DFT results

GGA-PBEsol predicts that BaSrZr2O6 (Amm2) has a lowest q = 0 optical phonon frequency ν_opt (minus sign if imaginary) of 56.99 cm^-1, a direction-averaged optical dielectric constant of 4.791 and a directionally averaged long-wavelength refractive index of 2.189.
vdW-DF-C09 gives MgCdCo2O4 (R3m) a theoretical band gap Eg of 0.00 eV.
optB88-vdW predicts that ReSSe (R3m) (remark: without LO-TO splitting) has an ω_max(Γ) of 351 cm^-1.
MACE-MPA-0+D3(BJ) (machine-learned potential) predicts that trigonal Te (P3121) (remark: doubtful: it relaxed to a cell whose proportions differ from the given one's by over 8%) has an atomic volume of 30.8 Å³ per atom. Measurements on Te (P3121) find a volume of 33.77 Å³/atom (diffraction).
SevenNet-l3i5 (machine-learned potential) gives Ga2AlInSe6 (Cm) a Hill-averaged shear modulus GH of 10.67 GPa, a Young's modulus (Voigt–Reuss–Hill average) of 27.05 GPa, a Poisson's ratio from the Hill-averaged bulk and shear moduli of 0.268, a vL (polycrystal) of 2.674 km s⁻¹, a polycrystalline transverse sound velocity of 1.506 km s⁻¹ and a θD^el of 167.0 K.
GGA-PBE predicts that HfTi2C3 (I4/mmm) has a lowest q = 0 optical phonon frequency ν_opt (minus sign if imaginary) of 174.8 cm^-1.
MACE-MPA-0 (machine-learned potential) predicts that ordered InP0.5As0.5 (Cm) (+1% uniaxial strain along [100]) has an E_strained − E_unstrained of 0.620 meV per atom and a uniaxial stress σ (positive in tension) of 0.691 GPa.
PBE+U gives titanium orthosilicate (TiSiO4) (F-43m) (on the lattice of SnSiO4) a Poisson's ratio from the Hill-averaged bulk and shear moduli of 0.325, a vL (polycrystal) of 8.380 km s⁻¹, a polycrystalline transverse sound velocity of 4.268 km s⁻¹ and a θD^el of 502.3 K.
GGA-PBE gives an ultrathin sheet of InSbSTe2 an average nearest-neighbor distance ⟨dNN⟩ of 2.877 angstrom, a geometric thickness (center to center of the outermost atoms) of 6.981 angstrom, a cell parameter a of 4.146 angstrom and a mean bond length between the In site and its 3 nearest neighbours of 2.636 angstrom.
r²SCAN predicts that ordered Hf0.25Zr0.75Se2 (C2/m) (+1.2% uniaxial strain along [100]) has a theoretical minimum direct band gap of 0.616 eV.
LAK gives InGaNSb (P3m1) (-3% biaxial strain in the (0001) plane, other dimensions held) an electronic DOS in a window of about ±0.2 eV centered on the Fermi energy of 0.187 states/eV per atom.
GGA-PBE gives InGaPAs (I212121) (-1% uniaxial strain along [010]) (remark: doubtful: the gap is so narrow that the bands may be inverted) an electron effective mass of 0.02 m_0.
LDA predicts that W3ZrSe8 (Pmm2) (+1% uniaxial strain along [001]) has an electronic DOS in a window of about ±0.4 eV centered on the Fermi energy of 0.326 states/eV per atom.
r²SCAN gives SnGe4Si7 (Cm) (remark: doubtful) an electron effective mass of 0.37 m_0.
GGA-PBE gives sulphur (S) (P3121) (remark: doubtful) an atomic volume of 34.0 Å³ per atom. Measurements on S (Fddd) find a volume of 26.15 Å³/atom (293 K, diffraction).
GGA-PBE gives PdNi6AgIn4 (Pmm2) (+0.75% biaxial strain in the (001) plane) an atomic volume of 17.1 Å³ per atom.